First-principles data

| Compound | Space group | Method | Bulk modulus [GPa] | expt. |
|---|---|---|---|---|
| orthorhombic Sc₃P₂ | Pnma, #62 | r²SCAN+rVV10 | 102 | - |
| CuIn3P2S2 | Fmm2 | r²SCAN | 67 | - |
| rhombohedral Sc₄BiS₂ | R-3m, #166 | r²SCAN | 77 | - |
| orthorhombic YAlGeO₅ | Pbam, #55 | r²SCAN | 199 | - |
| ErVO4 | I41/amd | r²SCAN+U | 150 | bulk modulus = 136 GPa (from Brillouin-scattering elastic constants) |
| tetragonal BiThTe | P4/nmm, #129 | r²SCAN+rVV10 | 73 | - |
| orthorhombic YHfNi | Cmcm, #63 | r²SCAN+rVV10 | 84 | - |
| β-Mn₂GeO₄ | - | r²SCAN | 160 | Mn2GeO4 (olivine, Pnma): bulk modulus = 123 GPa (powder, 300 K, high-pressure synchrotron x-ray diffraction) |
| tetragonal BiGa₂S₄ | P4/nnc, #126 | r²SCAN+rVV10 | 28 | - |
| rhombohedral Sr₃ErRhO₆ | R-3c, #167 | r²SCAN+rVV10 | 125 | - |
| orthorhombic CaFeO₃ | Pnma, #62 | r²SCAN | 162 | - |
| cubic MnFeSi₂ | Fm-3m, #225 | r²SCAN | 262 | - |
| monoclinic La₂IrAu | P2₁/m, #11 | r²SCAN | 74 | - |
| cubic Sc₁₂Co₆Al | Im-3, #204 | r²SCAN | 75 | - |
| monoclinic K₃BP₂ | C2/c, #15 | r²SCAN | 20 | - |
| tetragonal AgHg₂AlS₄ | I-42m, #121 | r²SCAN+rVV10 | 66 | - |
| rhombohedral Li₂SrAg₂Sb₂ | R-3m, #166 | r²SCAN | 41 | - |
| trigonal Ca₄Sb₂O₉ | P-3c1, #165 | r²SCAN | 121 | - |
| cubic Zr₃InN | Pm-3m, #221 | PBEsol | 151 | - |
| cubic TaMo₂ | Fd-3m, #227 | r²SCAN+rVV10 | 251 | - |
| tetragonal CrTiTaO₆ | P4₂nm, #102 | r²SCAN+U | 235 | - |
| rhombohedral Ta₂Cr₂C₃ | R-3m, #166 | PBEsol | 283 | - |
| rhombohedral YCu₄P₂ | R-3m, #166 | r²SCAN | 125 | - |
| Ba3CuZn3 | Imm2 | r²SCAN | 22 | - |
| orthorhombic AuGeTe | Pmn2₁, #31 | r²SCAN+D4 | 35 | - |
| orthorhombic Zr₃WN₆ | Iba2, #45 | r²SCAN | 155 | - |
| Ga5P3Te3 | Pmm2 | r²SCAN | 56 | - |
| HfZrMo4 | F-43m | r²SCAN | 201 | - |
| hexagonal Cd(SH)I | P6₃mc, #186 | r²SCAN+rVV10 | 24 | - |
| orthorhombic HfTiN | Cmmm, #65 | r²SCAN | 208 | - |
| Y2In3 | Fdd2 | r²SCAN | 65 | - |
| triclinic Sr₄SnN₄ | P-1, #2 | r²SCAN+U | 74 | - |